First-principles data

[HLE16] ordered Cd0.2Hg0.8Te(100) (Imm2), thickness t = 9.2 Å: computed Eg^dir = 1.335 eV [observed: bulk Cd0.2Hg0.8Te (alloy, F-43m): band gap = 0.16 eV (298 K, optical absorption)]
[PET-OMat-S (machine-learned potential)] BaAu2Al3 (C2/m): E_form = -0.5 eV atom⁻¹
[hybrid DFT (HSE06)] Sr3PdSn3Bi2 (P31m), neutral Sn-on-Bi antisite defect, 27-atom host supercell: electronic density of states near the Fermi level (within about 0.4 eV) = 0.386 states/eV per atom
[HSEsol+SOC] Ni2AgIn2, thin (0001)-oriented layer, thickness t ≈ 10 Å (ordered-cell indices), Pd substitution at the outermost In sites: electronic density of states near the Fermi level (within about 0.2 eV) = 0.322 states/eV per atom
[DFT (r2SCAN)] W2B3 (Imm2), (100) surface, 9.1 Å film: E_surf = 3.5 J m-2
[TM] BaIr2B2 (I4/mmm), neutral Ba vacancy, 25 atoms per supercell, pure elements as reference (remark: doubtful: it includes the strain energy of another functional's geometry): E_form = 3.5 eV
[DFT (PBEsol)] LaSeF(11-20) (P63/mmc), thickness t = 8.4 Å: conduction band minimum below the vacuum level = 3.0 eV
[DFT (PBEsol)] PtCu2Al(100) (I-4m2), thickness t = 5.6 Å: E_surf = 1.9 J m-2
[DFT (PBEsol)] PbCdSnTe3(010) (Imm2), thickness t = 9.4 Å: valence band maximum below the vacuum level = 4.3 eV
[DFT (PBEsol)] FeIr3Zn2 (Cmmm), neutral Zn-on-Fe antisite defect, 36 atoms per supercell, pure elements as reference: E_form = -0.2 eV
[DFT (r2SCAN)] ordered SnPtS2.5Se1.5 (P3m1), Al-for-Pt substitution (next to 6 S), 1 out of 6 (remark: doubtful: it includes the strain energy of another functional's geometry): substitutional energy = -1.3 eV
[DFT (PBEsol)] Sr2CuSi(11-20) (R3m), thickness t = 10.4 Å: workfunction = 2.9 eV
[DFT (PBEsol)] Sr2Ag2In (C2/c), (100) surface, 10.3 Å film: E_surf = 0.6 J m-2
[DFT (PBEsol)] Pd7ZnAs2Te2 (I4/mmm): electronic density of states near the Fermi level (within about 0.4 eV) = 0.410 states/eV per atom
[hybrid DFT (HSE06)] Fe5GaP (P4/mmm), Co-for-Fe substitution (12-fold site), 1 out of 20: substitutional energy = -0.3 eV
[DFT (PBEsol)] Y2Co2Ga (P4/mbm): mass per unit volume = 6.844 g cm⁻³, average nearest-neighbor distance = 2.519 angstrom, lattice parameter along the a axis = 6.697 angstrom, c = 3.954 angstrom, Ga–neighbour distance averaged over the 4 closest atoms = 2.681 angstrom
[PBEsol+DMFT] Rh3Ni4, thin (001)-oriented layer, film thickness ~12 Å, {100}-oriented with respect to the parent cubic axes: maximum long-time d-shell magnetic moment in the paramagnetic phase = 0.292 Bohr magnetons, max. instantaneous d moment = 1.313 Bohr magnetons, quasiparticle mass renormalisation = 1.721
[r²SCAN+SOC] Os2B3 (P63/mmc), (10-10) surface, 7.6 Å film: workfunction = 5.2 eV
[r²SCAN+SOC] La3SmN4 (Pm-3m): magnetization M = 0.6 μ_B/atom
[DFT (PBEsol)] Sc8SnSb5 (I-4), neutral N in an interstitial position, 28-atom host supercell: electronic density of states near the Fermi level (within about 0.4 eV) = 0.811 states/eV per atom
[DFT (r2SCAN)] Mg2Cd3S5 (R-3m): computed maximum gap around the Fermi energy = 1.580 eV, computed energy gap between occupied and unoccupied states = 1.580 eV
[r²SCAN+rVV10] FeAsO4 (P-1): highest spin magnetic moment among all atomic sites = 3.941 Bohr magnetons [observed: FeAsO4 (P21/c): ordered moment = 4.01 μB (for Fe, 4.2 K, time-of-flight neutron powder diffraction)]
[DFT (PBEsol)] TiPdGe (P31m), Pt substituting for Ti, 1 in 9: substitutional energy = 1.6 eV
[DFT (PBEsol)] Rb2TeO2F4 (I4/m), neutral Rb vacancy, 36-atom host supercell: total spin magnetic moment of the cell = 1 Bohr magnetons, highest spin magnetic moment among all atomic sites = 0.129 Bohr magnetons